Crystal  Symmetry  System  Theory  Remark  Result  expt.
AgC2N3  Cmcm  +2% uniaxial strain along [001], other dimensions held  vdW-DF-cx  -  calculated smallest direct gap 3.184 eV  -
MgV2O4  I4_1/amd  at 10 GPa  r2SCAN  -  calculated band gap 0.00 eV  -
KLuO2  P6_3/mmc  at 10 GPa  r2SCAN  -  volume 14.0 Å³ per atom  -
AgCdAsS4  I-4  -  PBEsol  -  formation energy -0.19 eV per atom  -
Cs3H2F  I4/mmm  -  mTASK  -  hole mass (harmonic mean over directions) 1.412 m_e  -
Fe3Pb2  R-3m  -  PBEsol  -  volume 16.7 Å³ per atom  -
InAt  Fm-3m  -  LAK  -  hole mass (harmonic mean over directions) 0.274 m_e  -
Pd2Pb  P6_3/mmc  -2% (0001) biaxial strain  r2SCAN  doubtful: the average over energy may be far from the value at the Fermi level itself, and can even change the other way  density of states within about 0.2 eV of the Fermi level 0.475 states/eV per atom  -
ZrNb3Si2  Fmm2  -1% (010) biaxial strain  PBEsol  -  volume 16.4 Å³ per atom  -
Cu4AlGa2BS8  C2  -1.5% (001) biaxial strain  HSE06  -  volume 17.3 Å³ per atom  -
CsHF2  P6_3/mmc  -  PBEsol  -  bulk modulus 17 GPa  -
Sr4Ti4O11  Amm2  -  vdW-DF-cx  doubtful: it includes the strain energy of another functional's geometry  formation energy -3.47 eV per atom  -
CsCrSO6  P312  spins parallel  PBEsol  -  lattice constant a 4.736 Å; lattice constant c 6.647 Å; density 4.025 g/cm³; mean distance to the nearest neighbour 1.840 Å  -
BaNaBiS3  P2_1/m  keeping the BaAgBiS3 lattice  HSE06  -  calculated band gap 2.26 eV  -
AlN  -  shear strain of +3.38% between the [11-20] and [1-100] directions  HISS  -  calculated band gap 6.76 eV  unstrained AlN (wurtzite, P63mc): band gap = 6.2 eV (300 K, direct)
ordered Ga0.5Al0.5P  P3m1  +2% (0001) biaxial strain  LDA  -  hole mass (harmonic mean over directions) 0.286 m_e; energy relative to the unstrained cell 9.636 meV/atom; mean in-plane stress, positive in tension 3.802 GPa  -
TiNi7  P-6m2  keeping the VNi7 lattice  r2SCAN  doubtful  elastic constant C13 171.6 GPa; elastic constant C33 402.0 GPa; elastic constant C44 69.91 GPa; Poisson's ratio (Hill average) 0.350; longitudinal speed of sound in a polycrystal 6.277 km/s; transverse speed of sound in a polycrystal 3.016 km/s  -
lonsdaleite Si  -  -  vdW-DF3-opt1  -  hole mass (harmonic mean over directions) 0.264 m_e  Si (Fd-3m): hole mass = 0.49 m_e (300 K)
ZnCdSi2As4  I-4  -  MACE-MPA-0 (machine-learned potential)  -  volume 23.6 Å³ per atom  -
CaMg5Se6  C2/m  -  r2SCAN  -  mean electron effective mass 0.36 electron masses  -
Ti2TaNbCu2Al10  I4/mmm  -  r2SCAN  -  density 5.144 g/cm³; mean distance to the nearest neighbour 2.662 Å; lattice constant a 5.369 Å; lattice constant c 17.17 Å; mean distance from the Cu site to its 12 nearest neighbours 2.791 Å  -
fergusonite YNbO4  C2/c  shear strain of +3.38% between the [100] and [010] directions  PBEsol  -  calculated band gap 3.57 eV  unstrained YNbO4 (monoclinic fergusonite, C2/c): band gap = 4.55 eV (powder, UV-vis diffuse reflectance)
CdNbPt2  P4/mmm  -  r2SCAN  -  density 14.81 g/cm³; mean distance to the nearest neighbour 2.818 Å; lattice constant a 2.882 Å; lattice constant c 8.039 Å; mean distance from the Cd site to its 12 nearest neighbours 2.914 Å  -
CdS2O7  P-1  -  PBEsol  -  calculated smallest direct gap 4.348 eV  -
C16H16N2S4  P-1  at 2 GPa  r2SCAN+D3(BJ)  doubtful  hole mass (harmonic mean over directions) 3.611 m_e  -
tetragonal PbTiO3  P4mm  +1.5% shear strain between [110] and [001]  PBEsol  doubtful: it relaxed to a cell whose proportions differ from the given one's by over 8%  mean electron effective mass 0.81 electron masses  -
SnGe5C2  Pmm2  -  PBEsol  -  volume 18.1 Å³ per atom  -
RhPtNiGa  F-43m  +0.75% (110) biaxial strain  PBEsol  -  net magnetic moment 0.23 μB per atom  -
Rh3Mg2In  P4/mmm  -  r2SCAN  -  volume 15.3 Å³ per atom  -
CsNaBi2Ti4O12  Amm2  -1% (001) biaxial strain  GLLB-SC  -  calculated band gap 4.80 eV  -
AsS  Fm-3m  -  mBEEF  doubtful  density of states within about 0.2 eV of the Fermi level 0.645 states/eV per atom  -
BiSbSe3  P-1  -  MACE-MPA-0 (machine-learned potential)  -  transverse speed of sound in a polycrystal 1.229 km/s; elastic Debye temperature 128.4 K  -